VAu2 (Cmcm): calculated and measured properties

Volume
- calculated, vdW-DF3-opt2: 16.29 Å³/atom
- calculated, r2SCAN+D3: 16.35 Å³/atom
- calculated, hybrid DFT (HSE06): 17.03 Å³/atom
- calculated, RPBE: 17.33 Å³/atom
- calculated, HSEsol: 16.31 Å³/atom
- calculated, revPBE: 17.17 Å³/atom
- calculated, DFT (r2SCAN): 16.7 Å³/atom
- calculated, rVV10: 17.22 Å³/atom
- calculated, DFT (PBEsol): 16.02 Å³/atom
- calculated, DFT (PBE): 16.75 Å³/atom
- calculated, BLYP: 18.06 Å³/atom
- calculated, LAK: 18.02 Å³/atom
- calculated, PBE0: 17.05 Å³/atom
- calculated, DFT-LDA: 15.19 Å³/atom
- measured: 15.93 Å³/atom (diffraction)